HSE gives LuCoIrGe2 (I-4m2, tetragonal) (remark: without LO-TO splitting) a highest phonon wavenumber at q = 0 (without LO–TO splitting) of 306 cm⁻¹.

PET-MAD-S 1.6 (machine-learned potential) predicts that BaSrLa2Pt8 (Immm, orthorhombic) (remark: without LO-TO splitting) has a highest phonon wavenumber at q = 0 (without LO–TO splitting) of 178 cm⁻¹.

Experimentally, HfNCl (R-3m) has a highest zone-centre phonon of 633 cm⁻¹ (Raman spectroscopy). GGA-PBEsol predicts that beta-hafnium nitride chloride (remark: without LO-TO splitting) has a highest phonon wavenumber at q = 0 (without LO–TO splitting) of 627 cm⁻¹.

GFN1-xTB (tight binding) gives Ag2TeI4 (I4/m) (-0.8% biaxial strain in the (100) plane) (remark: without LO-TO splitting) a highest phonon wavenumber at q = 0 (without LO–TO splitting) of 169 cm⁻¹.

GGA-PBEsol gives SrIrNi (Imma, orthorhombic) (remark: without LO-TO splitting) a highest phonon wavenumber at q = 0 (without LO–TO splitting) of 204 cm⁻¹.

vdW-DF2 gives BiTlSe3 (R3m, rhombohedral) (remark: without LO-TO splitting) a highest phonon wavenumber at q = 0 (without LO–TO splitting) of 143 cm⁻¹.

SevenNet-l3i5 (machine-learned potential) gives C40 vanadium disilicide (under +0.75% shear between [11-20] and [1-100]) (remark: without LO-TO splitting) a highest phonon wavenumber at q = 0 (without LO–TO splitting) of 398 cm⁻¹.

PET-OMat-S (machine-learned potential) gives CaZn2Ag2 (I4/mmm, tetragonal) (remark: without LO-TO splitting) a highest phonon wavenumber at q = 0 (without LO–TO splitting) of 203 cm⁻¹.

GGA-PBEsol predicts that TaPt (Cmcm) (-1.5% biaxial strain in the (010) plane) (remark: without LO-TO splitting) has a highest phonon wavenumber at q = 0 (without LO–TO splitting) of 207 cm⁻¹.

GGA-PBEsol predicts that B2PSb (R3m, rhombohedral) (+1% uniaxial deformation along [0001]) (remark: without LO-TO splitting) has a highest phonon wavenumber at q = 0 (without LO–TO splitting) of 766 cm⁻¹.

LDA gives MoV (Pm-3m, cubic) (remark: without LO-TO splitting) a highest phonon wavenumber at q = 0 (without LO–TO splitting) of 304 cm⁻¹.

rev-vdW-DF2 gives PdSnS4 (C2/m, monoclinic) (remark: without LO-TO splitting) a highest phonon wavenumber at q = 0 (without LO–TO splitting) of 331 cm⁻¹.

SevenNet-l3i5 (machine-learned potential) gives CdBi2PbO6 (R3, rhombohedral) (remark: without LO-TO splitting) a highest phonon wavenumber at q = 0 (without LO–TO splitting) of 489 cm⁻¹.

GGA-PBEsol gives ordered In0.25Ga0.75N (R3m, rhombohedral) (under +1.5% shear between [1-100] and [11-20]) (remark: without LO-TO splitting) a highest phonon wavenumber at q = 0 (without LO–TO splitting) of 710 cm⁻¹.

PET-OMAD-S (machine-learned potential) gives RbLiZnF6 (P312, trigonal) (-0.75% uniaxial deformation along [0001]) (remark: without LO-TO splitting) a highest phonon wavenumber at q = 0 (without LO–TO splitting) of 473 cm⁻¹.

In experiments on CsBr (Pm-3m), the highest zone-centre phonon is 76.39 cm⁻¹ (measured phonon dispersion). GGA-PBEsol predicts that cesium bromide (P63/mmc, hexagonal) (starting prototype: wurtzite) (remark: without LO-TO splitting) has a highest phonon wavenumber at q = 0 (without LO–TO splitting) of 79 cm⁻¹.

HSE predicts that YPd2Al (P63/mmc, hexagonal) (external pressure of 3 GPa) (remark: without LO-TO splitting) has a highest phonon wavenumber at q = 0 (without LO–TO splitting) of 293 cm⁻¹.

GGA-PBEsol predicts that Ba2Ni2SnSbGe4 (Amm2, orthorhombic) (remark: without LO-TO splitting) has a highest phonon wavenumber at q = 0 (without LO–TO splitting) of 208 cm⁻¹.

Experiment gives unstrained Sb (rhombohedral beta-antimony, R-3m) a highest zone-centre phonon of 150.1 cm⁻¹ (Raman microscopy). HSE predicts that rhombohedral Sb (R-3m) (-3% biaxial strain in the (10-10) plane) (remark: without LO-TO splitting) has a highest phonon wavenumber at q = 0 (without LO–TO splitting) of 166 cm⁻¹.

rVV10 gives ordered Zr0.5Ti0.5Te2 (C2/m, monoclinic) (external pressure of 1 GPa) (remark: without LO-TO splitting) a highest phonon wavenumber at q = 0 (without LO–TO splitting) of 235 cm⁻¹.

GGA-PBEsol predicts that Ba2SrAs2O8 (R-3m) (remark: without LO-TO splitting) has a highest phonon wavenumber at q = 0 (without LO–TO splitting) of 847 cm⁻¹.

PET-MAD-S 1.6 (machine-learned potential) gives KNa2Sb (R3m, rhombohedral) (remark: without LO-TO splitting) a highest phonon wavenumber at q = 0 (without LO–TO splitting) of 196 cm⁻¹.

HSE gives MoPt3 (R-3m, rhombohedral) (remark: without LO-TO splitting) a highest phonon wavenumber at q = 0 (without LO–TO splitting) of 248 cm⁻¹.

GGA-PBEsol gives Pb2MgSSe2 (Imm2, orthorhombic) (+0.75% uniaxial deformation along [100]) (remark: without LO-TO splitting) a highest phonon wavenumber at q = 0 (without LO–TO splitting) of 215 cm⁻¹.

HSE gives Zn2Ge2P3Sb (C2) (-3.6% uniaxial strain along [010]) (remark: without LO-TO splitting) a highest phonon wavenumber at q = 0 (without LO–TO splitting) of 385 cm⁻¹.

BEEF-vdW predicts that NaInTe2 (P-3m1) (remark: doubtful: the pseudopotential, basis or grid may have caused an error; without LO-TO splitting) has a highest phonon wavenumber at q = 0 (without LO–TO splitting) of 151 cm⁻¹.

vdW-DF-cx gives nickel dioxide (P63mc, hexagonal) ((0001) plane strained biaxially by +0.75%) (remark: doubtful: it relaxed to a cell whose proportions differ from the given one's by over 8%; without LO-TO splitting) a highest phonon wavenumber at q = 0 (without LO–TO splitting) of 651 cm⁻¹.

GGA-PBEsol predicts that RbLi2YCl6 (R-3, rhombohedral) (external pressure of 4 GPa) (remark: without LO-TO splitting) has a highest phonon wavenumber at q = 0 (without LO–TO splitting) of 365 cm⁻¹.

r2SCAN+D3(BJ) gives In2S2Se (R-3m, rhombohedral) (remark: without LO-TO splitting) a highest phonon wavenumber at q = 0 (without LO–TO splitting) of 289 cm⁻¹.

HSE predicts that Mn3Pb (Fm-3m, cubic) (fixed Mn3Ge cell) (remark: doubtful; without LO-TO splitting) has a highest phonon wavenumber at q = 0 (without LO–TO splitting) of 207 cm⁻¹.

GGA-PBEsol gives YMo2Al4 (I4/mmm, tetragonal) (remark: without LO-TO splitting) a highest phonon wavenumber at q = 0 (without LO–TO splitting) of 400 cm⁻¹.

r²SCAN gives gallium niobate (I-4, tetragonal) (+2% uniaxial deformation along [110]) (remark: without LO-TO splitting) a highest phonon wavenumber at q = 0 (without LO–TO splitting) of 1027 cm⁻¹.